CoSc7Br12 [R-3, #148] by r2SCAN -> cell volume per atom 27.0 Å3/atom
Ti3NiZn2 [P4/mmm, #123] by r2SCAN+rVV10 -> cell volume per atom 14.6 Å3/atom
Cd2ZnO3 [Imm2, #44] by HSE06 -> cell volume per atom 14.7 Å3/atom
Mg3Sb2 [P-3m1] by r2SCAN+rVV10 -> cell volume per atom 25.9 Å3/atom [measured: volume 26.18 Å³/atom (diffraction)]
Gd4Mo4O11 [Pbam] by r2SCAN -> cell volume per atom 13.0 Å3/atom [measured: volume 12.93 Å³/atom (293 K, diffraction)]
RbScO2 [P6_3/mmc, #194] by r2SCAN -> cell volume per atom 14.6 Å3/atom [measured: volume 14.63 Å³/atom (diffraction)]
CdBiAs [P3m1, #156] by r2SCAN+rVV10 -> cell volume per atom 25.9 Å3/atom
BiPdS [P2_13, #198] by r2SCAN -> cell volume per atom 21.3 Å3/atom
Fe2P-type Pt2Ge by optB86b-vdW -> cell volume per atom 15.5 Å3/atom
Rb16Fe15TiF48 [I4/mmm, #139] by r2SCAN+U -> cell volume per atom 14.6 Å3/atom
CdAl4As4Se [R3m] by r2SCAN -> cell volume per atom 23.8 Å3/atom
L12 La3In [Pm-3m] by r2SCAN -> cell volume per atom 32.8 Å3/atom [measured: volume 32.88 Å³/atom (diffraction)]
nickel perchlorate [R-3, #148] by rev-vdW-DF2 -> cell volume per atom 12.9 Å3/atom
orthorhombic zirconium(IV) nitride by r2SCAN -> cell volume per atom 12.4 Å3/atom [measured: Zr3N4 (I-43d): volume 10.94 Å³/atom (diffraction)]
AgPbCuHgTe4 [I-4, #82] by r2SCAN+rVV10 -> cell volume per atom 32.3 Å3/atom
TiCo6Ge6 [P6/mmm, #191] by r2SCAN -> cell volume per atom 12.6 Å3/atom
Be2Ge2As3P [C2, #5] by HSE06 -> cell volume per atom 19.1 Å3/atom
zinc blende beryllium polonide by HSE06 -> cell volume per atom 24.9 Å3/atom
KZnSb [P4/nmm, #129] by r2SCAN+rVV10 -> cell volume per atom 28.1 Å3/atom [measured: KZnSb (P63/mmc): volume 31.24 Å³/atom (diffraction)]
LuPt2Ge [Cmcm, #63] by r2SCAN -> cell volume per atom 17.4 Å3/atom
Hf2NbPb [P4_2/mmc, #131] by r2SCAN -> cell volume per atom 21.1 Å3/atom
MnCo2Ga3 [P-3m1, #164] by r2SCAN -> cell volume per atom 12.5 Å3/atom
barium tungstate-II by r2SCAN -> cell volume per atom 14.8 Å3/atom
Zr6Pd7Al16 [Fm-3m, #225] by PBEsol -> cell volume per atom 16.1 Å3/atom
orthorhombic calcium bismuth tantalate by r2SCAN+rVV10 -> cell volume per atom 13.1 Å3/atom [measured: volume 13.21 Å³/atom (diffraction)]
Cu8NiV7O32 [Cm, #8] by r2SCAN+U+rVV10 -> cell volume per atom 10.5 Å3/atom
Ba2PdCu [R3m] by r2SCAN+rVV10 -> cell volume per atom 36.1 Å3/atom
Cu2ZnGeTe2S2 [Fmm2] by HSE06+D3 -> cell volume per atom 21.9 Å3/atom
Ta3Cr3N [Fd-3m, #227] by r2SCAN -> cell volume per atom 13.2 Å3/atom
Cd2ScSbO6 [P2_1/c, #14] by r2SCAN -> cell volume per atom 11.9 Å3/atom
As4Se3 [R-3m] by r2SCAN+D4 -> cell volume per atom 23.0 Å3/atom
Tm2Be2GeO7 [P-42_1m, #113] by r2SCAN -> cell volume per atom 10.6 Å3/atom